DFT results

SnGe3 (tin germanide) [P3m1, #156], antimony at the germanium position (next to 1 Ge and 3 Sn), 1 of 27 replaced | DFT (PBEsol) | unit-cell parameter a: 4.184 Å | c-axis lattice parameter: 6.888 Å | average nearest-neighbor distance at the 4-coordinate dopant site: 2.752 Å | volumetric strain based on volume per atom: 1.673 %
zinc silicon nitride (ZnSiN2) [R3m, #160] | PBE+D3(BJ) | unit-cell parameter a: 3.059 Å | c-axis lattice parameter: 15.56 Å
WFe2 Laves phase, manganese at the iron position (site 1 of 2), dopant: Mn, 4.17% | DFT (PBEsol) (remark: doubtful) | unit-cell parameter a: 4.624 Å | c-axis lattice parameter: 7.637 Å | average nearest-neighbor distance at the 6-coordinate dopant site: 2.346 Å | volumetric strain based on volume per atom: 0.108 %
HfZrTi2N4 (hafnium zirconium titanium nitride) [Pmmm, #47] | DFT (PBEsol) | unit-cell parameter a: 3.107 Å | cell length b: 4.383 Å | c-axis lattice parameter: 6.219 Å
Ru [Cmcm] | DFT (PBE) | unit-cell parameter a: 2.720 Å | cell length b: 4.713 Å | c-axis lattice parameter: 4.293 Å | density: 12.20 g/cc | mean nearest-neighbor separation: 2.658 Å | average distance between Ru and its 12 nearest neighbours: 2.690 Å [experiment: Ru (hcp, P63/mmc): density 12.4 g/cm³ (298 K)]
InGa2AlO6 (indium gallium aluminum oxide) [R3, #146], germanium at the indium position, 1 of 4 replaced | DFT (PBEsol) | unit-cell parameter a: 5.059 Å | c-axis lattice parameter: 13.57 Å | average nearest-neighbor distance at the 6-coordinate dopant site: 2.071 Å | volumetric strain based on volume per atom: -0.484 %
gallia (Ga2O3), (0001)-oriented film, thickness ≈ 9 Å | DFT (PBEsol) | unit-cell parameter a: 5.006 Å | mean nearest-neighbor separation: 1.879 Å | thickness excluding van der Waals radii: 6.849 Å
Zn2PBr [P3m1, #156] | PBE+D3(BJ) | unit-cell parameter a: 3.975 Å | c-axis lattice parameter: 6.785 Å | density: 4.322 g/cc | mean nearest-neighbor separation: 2.362 Å | average layer-to-layer distance: 6.785 Å
InGa3As2Sb2 [P3m1], Be substituting for Ga (site 3 of 3), under +1.6% of biaxial strain in the (0001) plane, 1 in 12 | DFT (PBE) | unit-cell parameter a: 4.360 Å | c-axis lattice parameter: 14.07 Å | average nearest-neighbor distance at the 4-coordinate dopant site: 2.483 Å | volumetric strain based on volume per atom: -0.495 %
TlAs (thallium arsenide) [F-43m, #216] | DFT (PBE) | unit-cell parameter a: 6.341 Å | density: 7.276 g/cc | mean nearest-neighbor separation: 2.746 Å | minimum distance between any two atoms: 2.746 Å
Ba2ScNbO6 (barium scandium niobium oxide) [P4/mmm, #123] | DFT (PBE) | unit-cell parameter a: 4.141 Å | c-axis lattice parameter: 8.370 Å | density: 5.884 g/cc | mean nearest-neighbor separation: 2.187 Å | average distance between Ba and its 12 nearest neighbours: 2.945 Å
NaCl-type chromium monotelluride, manganese at the chromium position, 1 of 16 replaced | DFT (PBE) | unit-cell parameter a: 5.726 Å | average nearest-neighbor distance at the 6-coordinate dopant site: 2.884 Å | volumetric strain based on volume per atom: 0.141 %
Ga4SeS3 [Cm, #8] | r2SCAN+D3(BJ) | unit-cell parameter a: 15.76 Å | cell length b: 3.631 Å | c-axis lattice parameter: 6.283 Å | density: 4.231 g/cc | mean nearest-neighbor separation: 2.346 Å | cell angle beta (conventional cell): 97.57 °
L12 trinickel silicide | DFT (PBEsol) | unit-cell parameter a: 3.461 Å [experiment: a = 3.506 Å]
In-Ga compound In2Ga [Fmmm, #69] | DFT (PBEsol) | unit-cell parameter a: 4.461 Å | cell length b: 4.767 Å | c-axis lattice parameter: 12.98 Å | density: 7.202 g/cc | mean nearest-neighbor separation: 3.024 Å | minimum distance between any two atoms: 3.024 Å
Cu2InGaTe4 (copper indium gallium telluride) [I-4, #82], germanium at the gallium position, 1 of 4 replaced | DFT (r2SCAN) | unit-cell parameter a: 6.154 Å | c-axis lattice parameter: 12.28 Å | average nearest-neighbor distance at the 4-coordinate dopant site: 2.771 Å | volumetric strain based on volume per atom: 0.821 %
InH2F [P4/mmm] | DFT (r2SCAN) | unit-cell parameter a: 3.752 Å | c-axis lattice parameter: 4.290 Å
Ga2SeS, freestanding sheet | DFT (PBEsol) | unit-cell parameter a: 3.681 Å | cell length b: 6.365 Å | thickness excluding van der Waals radii: 4.877 Å
Hf2NbN3 (hafnium niobium nitride) [P-3m1, #164] | DFT (PBE) | unit-cell parameter a: 3.180 Å | c-axis lattice parameter: 7.794 Å
WVS4 [P-6m2], Bi substituting for V, 1 in 4 | PBE+D3(BJ) | unit-cell parameter a: 3.226 Å | c-axis lattice parameter: 11.92 Å | average nearest-neighbor distance at the 6-coordinate dopant site: 2.623 Å | volumetric strain based on volume per atom: 5.657 %
Zn2Ga3AlO8 (zinc gallium aluminum oxide) [R-3m, #166] | DFT (PBEsol) | unit-cell parameter a: 5.878 Å | c-axis lattice parameter: 14.28 Å
HfZrFe4 [P-6m2] | DFT (PBEsol) | unit-cell parameter a: 4.877 Å | c-axis lattice parameter: 7.953 Å
KLuS2 [C2/m], Hf substituting for Lu, under -1.5% of biaxial strain in the (10-10) plane, 25% Hf | DFT (PBEsol) | unit-cell parameter a: 6.683 Å | cell length b: 3.850 Å | c-axis lattice parameter: 7.466 Å | average nearest-neighbor distance at the 6-coordinate dopant site: 2.589 Å | volumetric strain based on volume per atom: -2.150 %
HfZr2TiSi4 (hafnium zirconium titanium silicide) [Pm, #6], sodium at the zirconium position (site 1 of 2), 1 of 8 replaced | DFT (r2SCAN) | unit-cell parameter a: 5.245 Å | cell length b: 3.726 Å | c-axis lattice parameter: 6.914 Å | average nearest-neighbor distance at the 7-coordinate dopant site: 2.756 Å | volumetric strain based on volume per atom: 0.524 %